Calculations on wurtzite ZnSe with PET-OMat-S (machine-learned potential) (remark: doubtful: it includes the strain energy of another functional's geometry) yield a ΔHf of -0.70 eV/atom. As measured, ZnSe (F-43m) has a formation enthalpy of -39.9 kcal/mol.
With DFT-LDA, we obtain for Bi3SbS2Te4 (Cm) a lattice parameter along the a axis of 19.49 angstrom, a cell parameter along the b axis of 4.209 angstrom, a unit cell dimension c of 7.277 angstrom, a calculated density of 7.438 g/cm3, a ⟨dNN⟩ of 2.891 angstrom and an angle β between the conventional lattice vectors a and c of 98.20 deg.
With r2SCAN+D4, we obtain for an isolated sheet of BiSbSe3 (strained +2.25% along both in-plane axes) (remark: doubtful) an ionization potential (IP) of 6.04 eV.
With r2SCAN meta-GGA, we obtain for the lanthanum bismuth iron oxide LaBiFe2O6 (P4/mmm) a density of states within about 0.2 eV of the Fermi energy of 0.354 states/eV per atom, a DOS spin polarization near EF of -48.21 % and a max. atomic spin moment ms of 3.374 Bohr magnetons.
Calculations on c-Hf3N4 (under biaxial strain of +2% in the (111) plane) with GGA-PBE yield a V/N of 11.1 Å³ per atom. Measurements on unstrained Hf3N4 (I-43d) find a volume of 10.75 Å³/atom (diffraction).
Calculations on LuPb2 intermetallic (I4/mmm) with PET-OMat-S (machine-learned potential) yield a V/N of 28.7 Å³ per atom. As measured, it has a volume of 30.03 Å³/atom (diffraction).
Calculations on AsGa3N4 (P3m1) with GGA-PBEsol yield a V/N of 12.4 Å³ per atom.
Calculations on the hafnium vanadium oxide HfV3O8 (P2/m) with PET-OMat-S (machine-learned potential) yield a polycrystalline shear modulus in the Voigt-Reuss-Hill approximation of 107.9 GPa and a polycrystalline Young's modulus (Hill) of 277.6 GPa.
Calculations on the zirconium nitride ZrN (P63/mmc) with rev-vdW-DF2 (remark: doubtful) yield an average Fermi velocity of 4.574 10⁵ m/s.
Calculations on Ag2CuSn intermetallic (P21/m) (+0.5% strain applied along the [001] axis) with LDA (VWN) yield a density of states within about 0.2 eV of the Fermi energy of 0.250 states/eV per atom.
With GGA-PBEsol, we obtain for Si3CGe2 (P3m1) (under biaxial strain of +2% in the (0001) plane) (remark: doubtful) a density of states within about 0.2 eV of the Fermi energy of 0.118 states/eV per atom.
Calculations on an isolated sheet of molybdenum oxide MoO2 with GGA-PBEsol yield a calculated Eg^dir of 1.807 eV.
Calculations on B6N5P (Cm) (under biaxial strain of +1.2% in the (001) plane) with GFN1-xTB (tight binding) yield a calculated VBM–CBM gap of 3.96 eV.
With r2SCAN+rVV10, we obtain for ordered Sc0.8Al0.2N (Immm) (remark: doubtful) an electron effective mass m* of 0.29 m0.
With rSCAN, we obtain for TiSi2O6 (C222) a V/N of 15.6 Å³ per atom.
With HSE06@PBE, we obtain for the cadmium lead oxide CdPbO2 (P4mm) a calculated Eg^dir of 3.008 eV.
With DFT-LDA, we obtain for the magnesium gallium scandium oxide MgGaScO4 (Imma) (remark: doubtful: it includes the strain energy of another functional's geometry) a ΔHf of -3.02 eV/atom.
Calculations on Zn2CdS2Se (P3m1) (same cell size and shape as MgZn2S2Se) with mBJ yield a harmonic mean of the directional hole effective masses of 0.476 m0.
With PET-MAD-S 1.6+D3(BJ) (machine-learned potential), we obtain for Mg4SiGe (P4/mmm) (-3% uniaxial strain along [100]) a strain-induced change in total energy of 7.180 meV per atom and an applied uniaxial stress (σ > 0 for tension) of -3.637 GPa.
Calculations on the manganese sulfide MnS (Fm-3m) with GGA-PBEsol (remark: without LO-TO splitting) yield a highest-frequency Γ mode without LO–TO splitting of 256 cm-1. Measurements on MnS (rock salt, Fm-3m) find a highest zone-centre phonon of 185 cm⁻¹ (infrared reflectance).
Calculations on ordered Mg0.5Zn0.5O (P3m1) (under biaxial strain of -0.8% in the (0001) plane) with HSE06+D4 yield a calculated VBM–CBM gap of 3.08 eV. In experiments on Mg0.5Zn0.5O (alloy), the band gap is 4.5 eV (film, metastable solid solution).
Calculations on ordered Cd0.2Zn0.8S (P3m1) (under biaxial strain of +2% in the (0001) plane) with r2SCAN meta-GGA yield a V/N of 21.2 Å³ per atom.
With PET-OMat-S (machine-learned potential), we obtain for hexagonal CdTe (under 1 GPa pressure) a V/N of 35.4 Å³ per atom. Measurements on CdTe (F-43m) at ambient pressure find a volume of 34.01 Å³/atom (diffraction).
With PET-OMat-S (machine-learned potential), we obtain for the rubidium manganese fluoride Rb2MnF4 (I4/mmm) a V/N of 18.7 Å³ per atom.